| formula | space group | measured | method | volume [Å3/atom] |
|---|---|---|---|---|
| Ni2CuGa2 | P4/mbm | - | DFT (r2SCAN) | 12 |
| TlCl4 | C2/m | - | r2SCAN+rVV10 | 32 |
| monoclinic BaCuFeF7 | No. 5 | BaCuFeF7 (Cc): volume = 13.19 Å³/atom (diffraction) | r2SCAN+U | 13 |
| trigonal RbCdSbI6 | No. 149 | - | r2SCAN+rVV10 | 45 |
| Na3Y3PaS8 | R-3m | - | DFT (r2SCAN) | 25 |
| tetragonal CrNi3Rh12 | No. 123 | - | DFT (r2SCAN) | 13 |
| monoclinic Cs5FeO4 | No. 14 | - | r2SCAN+U+rVV10 | 26 |
| monoclinic Sc4NBr3Cl2 | No. 12 | - | DFT (r2SCAN) | 21 |
| Ba8Mg2Au | C2/m | - | DFT (r2SCAN) | 48 |
| tetragonal Mo3NiRh4 | No. 139 | - | DFT (r2SCAN) | 14 |
| Ni4RhGa5 | P4/mmm | - | DFT (r2SCAN) | 12 |
| rhombohedral Na2CeCl6 | No. 148 | - | r2SCAN+rVV10 | 27 |
| hexagonal Ti4SnPN2 | No. 187 | - | DFT (r2SCAN) | 13 |
| monoclinic Na2MgMnO4 | No. 10 | - | r2SCAN+U | 10 |
| Y2Ag7 | Cmcm | - | DFT (r2SCAN) | 20 |
| tetragonal Nb5WMo4 | No. 123 | - | DFT (r2SCAN) | 17 |
| K2HfCl6 | P21/c | - | r2SCAN+rVV10 | 27 |
| orthorhombic C3H7CdNO6 | No. 33 | volume = 10.01 Å³/atom (100 K, diffraction) | r2SCAN+rVV10 | 10 |
| triclinic KIn2TiCl6 | No. 2 | - | r2SCAN+U+rVV10 | 28 |
| Y4PtAg3 | Pmm2 | - | DFT (r2SCAN) | 24 |
| GdPtP | P-6m2 | - | DFT (r2SCAN) | 19 |
| orthorhombic LaYPt2 | No. 38 | - | DFT (r2SCAN) | 24 |
| orthorhombic UTe2Cl | No. 63 | - | r2SCAN+rVV10 | 29 |
| hexagonal Cu3BrCl3 | No. 176 | - | r2SCAN+rVV10 | 24 |
| Cs3PbU3Se8 | R-3m | - | r2SCAN+rVV10 | 35 |
| orthorhombic KPu2Cl7 | No. 65 | - | r2SCAN+U | 33 |
| tetragonal La2Ni3RhP4 | No. 115 | - | DFT (r2SCAN) | 16 |
| cubic SrRh3C | No. 221 | - | DFT (r2SCAN) | 15 |
| rhombohedral Ag3MnSc3S8 | No. 166 | - | DFT (r2SCAN) | 20 |
| orthorhombic V5Ru6Rh | No. 71 | - | DFT (r2SCAN) | 13 |
| cubic HfPd | No. 221 | - | DFT (r2SCAN) | 18 |
| monoclinic Y2Sc3Ga4 | No. 14 | - | DFT (r2SCAN) | 22 |